- 1T-ZrSe2 [P-3m1], (0001) surface: r²SCAN+D4 IP 6.0 eV [experiment: ZrSe2 (P-3m1): ionisation energy = 6.12 eV (single crystal, (001) face, photoemission)]
- orthorhombic barium disilicate, (100) surface plane: r2SCAN meta-GGA IP 5.0 eV
- trigonal AlCNSi [P3m1, no. 156], (11-20) surface plane: r²SCAN+rVV10 IP 5.4 eV
- rhombohedral Mg4Se3Te [R3m, no. 160], (11-20) surface plane: r2SCAN meta-GGA IP 5.9 eV
- rhombohedral KP3Zn4 [R-3m, no. 166], (10-14) surface plane: r²SCAN+rVV10 IP 3.7 eV
- chalcopyrite MgSnAs2 [I-42d], (110) surface: r²SCAN+rVV10 IP 5.4 eV
- orthorhombic Ba4BiInO8 [Cmmm, no. 65], (010) surface plane: r2SCAN meta-GGA IP 3.7 eV
- orthorhombic CuK2P [Cmcm, no. 63], (100) surface plane: r2SCAN meta-GGA IP 1.5 eV
- monoclinic Al4O8Si [C2/m, no. 12], (20-1) surface plane: r²SCAN+rVV10 IP 8.5 eV
- trigonal C2Cs2Pd [P-3m1, no. 164], (10-10) surface plane: r2SCAN meta-GGA IP 1.7 eV
- tolovkite (IrSSb) [P213, no. 198], (100) surface plane: r2SCAN meta-GGA IP 5.1 eV
- orthorhombic HfLa2O5 [Pnma, no. 62], (210) surface plane: r2SCAN meta-GGA IP 6.0 eV